CdZnSe2 (space group P3m1) by DFT-r2SCAN → elastic constant C33 108.7 GPa, elastic constant C44 17.23 GPa, Poisson's ratio (Hill average) 0.340, longitudinal speed of sound in a polycrystal 3.921 km/s, transverse speed of sound in a polycrystal 1.933 km/s, elastic Debye temperature 219.2 K
ZrTaNbVC4 (space group R3m) by DFT-PBEsol → elastic constant C33 526.2 GPa, elastic constant C44 232.7 GPa
Ta2HfC3 (space group I4/mmm) by DFT-PBEsol → elastic constant C33 715.3 GPa, elastic constant C44 188.3 GPa, Drude plasma energy (mean over directions) 6.795 eV, Drude plasma energy (in the basal plane) 6.659 eV, Drude plasma energy (along c) 7.059 eV, resistivity times mean free path, ρλ (mean over directions) 9.107 10⁻¹⁶ Ω m²
In2AlN3 (space group P3m1) by DFT-PBE → elastic constant C33 292.6 GPa, elastic constant C44 52.31 GPa, Poisson's ratio (Hill average) 0.303, Vickers hardness (empirical estimate) 9.542 GPa, longitudinal speed of sound in a polycrystal 6.199 km/s, transverse speed of sound in a polycrystal 3.293 km/s
selenium (space group P3_121) by PBE+D3 → elastic constant C33 87.17 GPa, elastic constant C44 25.86 GPa, Poisson's ratio (Hill average) 0.215, longitudinal speed of sound in a polycrystal 2.736 km/s, transverse speed of sound in a polycrystal 1.648 km/s, elastic Debye temperature 183.5 K [measured: Se (amorphous): Poisson's ratio = 0.331 (298 K), longitudinal speed of sound = 1.84 km/s (290 K), transverse speed of sound = 0.96 km/s (290 K); Se (phase not stated): Debye temperature = 150 K (low-temperature value)]
ordered In1.5Al0.5O3 (space group R3) by DFT-PBE → elastic constant C33 229.2 GPa, elastic constant C44 65.63 GPa, Poisson's ratio (Hill average) 0.307, longitudinal speed of sound in a polycrystal 6.328 km/s, transverse speed of sound in a polycrystal 3.339 km/s, elastic Debye temperature 485.9 K
GaAl3O6 (space group R-3) by DFT-PBEsol → elastic constant C33 311.3 GPa, elastic constant C44 72.52 GPa
ordered Sc0.5In0.5N (space group P4/mmm) by DFT-PBE → elastic constant C33 275.9 GPa, elastic constant C44 125.7 GPa, Poisson's ratio (Hill average) 0.240, longitudinal speed of sound in a polycrystal 7.185 km/s, transverse speed of sound in a polycrystal 4.201 km/s, elastic Debye temperature 600.2 K
Cu2CaSnSe4 (space group I-42m) by DFT-PBEsol → elastic constant C33 55.51 GPa, elastic constant C44 9.19 GPa, Poisson's ratio (Hill average) 0.419, longitudinal speed of sound in a polycrystal 3.694 km/s, transverse speed of sound in a polycrystal 1.379 km/s, elastic Debye temperature 158.8 K
ordered Ba0.5Ca0.5Si2 (space group P-3m1) by DFT-PBE → elastic constant C33 68.82 GPa, elastic constant C44 42.15 GPa
ReSSe (space group P63mc) by PBE+D3(BJ) → elastic constant C33 65.60 GPa, elastic constant C44 19.86 GPa
AlB2-type HfB2 (space group P6/mmm) by r2SCAN+rVV10 → elastic constant C33 473.1 GPa, elastic constant C44 276.9 GPa, Poisson's ratio (Hill average) 0.131, longitudinal speed of sound in a polycrystal 7.352 km/s, transverse speed of sound in a polycrystal 4.791 km/s, elastic Debye temperature 730.1 K [measured: Poisson's ratio = 0.12 (298 K), Debye temperature = 499 K (calorimetric, low temperature, acoustic modes only convention, low-temperature heat capacity)]
ordered Cd0.5Zn0.5Te (space group P3m1) by DFT-r2SCAN → elastic constant C33 87.92 GPa, elastic constant C44 15.35 GPa, Poisson's ratio (Hill average) 0.317, longitudinal speed of sound in a polycrystal 3.463 km/s, transverse speed of sound in a polycrystal 1.792 km/s, elastic Debye temperature 188.9 K
wurtzite zinc oxide (space group P6_3mc) by DFT-PBEsol → elastic constant C33 213.8 GPa, elastic constant C44 36.28 GPa, Poisson's ratio (Hill average) 0.372, longitudinal speed of sound in a polycrystal 5.928 km/s, transverse speed of sound in a polycrystal 2.674 km/s, elastic Debye temperature 393.6 K [measured: C33 = 210.9 GPa (single crystal), C44 = 42.47 GPa (single crystal, 300 K), Poisson's ratio = 0.348 (ceramic, 298 K, 1.8% porosity), longitudinal speed of sound = 6400 m/s, or 6.4 km/s (hexagonal, point group 6mm, single crystal, extensional mode), transverse speed of sound = 2.84 km/s (Voigt-Reuss-Hill average of measured elastic constants), Debye temperature = 400 K (wurtzite, 300 K)]
Mg2PBr (space group R3m) by PBE+D3(BJ) → elastic constant C33 36.48 GPa, elastic constant C44 8.02 GPa
TaNbRu6 (space group P4/mmm) by DFT-PBEsol → elastic constant C33 434.9 GPa, elastic constant C44 190.6 GPa, Poisson's ratio (Hill average) 0.290, longitudinal speed of sound in a polycrystal 6.245 km/s, transverse speed of sound in a polycrystal 3.394 km/s, elastic Debye temperature 464.5 K
wurtzite cadmium selenide by DFT (LDA) → elastic constant C33 90.55 GPa, elastic constant C44 13.27 GPa, Poisson's ratio (Hill average) 0.376, longitudinal speed of sound in a polycrystal 3.674 km/s, transverse speed of sound in a polycrystal 1.636 km/s, elastic Debye temperature 182.4 K [measured: C33 = 84.51 GPa (single crystal, 298 K), C44 = 13 GPa (hexagonal, 298 K, ultrasound), Poisson's ratio = 0.37, longitudinal speed of sound = 3.68 km/s (polycrystal, 295 K, ultrasonic pulse-echo), transverse speed of sound = 1.54 km/s (single crystal, 300 K, piezoelectrically active shear mode), Debye temperature = 181 K]
Ga2AlP3 (space group I-4m2) by DFT-PBEsol → elastic constant C33 132.2 GPa, elastic constant C44 64.47 GPa
ordered In0.75Ga0.25Se (space group P3m1) by DFT (LDA) → elastic constant C33 36.54 GPa, elastic constant C44 7.95 GPa
ScIn2AlO6 (space group P-6m2) by r2SCAN+rVV10 → elastic constant C33 298.8 GPa, elastic constant C44 88.28 GPa, Poisson's ratio (Hill average) 0.323, longitudinal speed of sound in a polycrystal 7.221 km/s, transverse speed of sound in a polycrystal 3.693 km/s, elastic Debye temperature 541.3 K
Ba4Al2TaNbO12 (space group I4/mmm) by r2SCAN+rVV10 → elastic constant C33 251.7 GPa, elastic constant C44 133.5 GPa
WMoGe2Si2 (space group P4/mmm) by DFT-PBEsol → elastic constant C33 451.2 GPa, elastic constant C44 183.0 GPa, Poisson's ratio (Hill average) 0.176, longitudinal speed of sound in a polycrystal 6.776 km/s, transverse speed of sound in a polycrystal 4.250 km/s, elastic Debye temperature 576.6 K
hexagonal diamond Si (space group P63/mmc) by DFT-PBE → elastic constant C33 204.4 GPa, elastic constant C44 48.37 GPa, Poisson's ratio (Hill average) 0.220, Vickers hardness (empirical estimate) 9.230 GPa, longitudinal speed of sound in a polycrystal 8.650 km/s, transverse speed of sound in a polycrystal 5.184 km/s [measured: Si (Fd-3m): Poisson's ratio = 0.28 (298 K), Vickers hardness = 1100 kgf/mm², longitudinal speed of sound = 8.43 km/s (approximate), transverse speed of sound = 5.33 km/s]
Ba3SSe2 (space group P-6m2) by DFT-PBE → elastic constant C33 74.22 GPa, elastic constant C44 21.20 GPa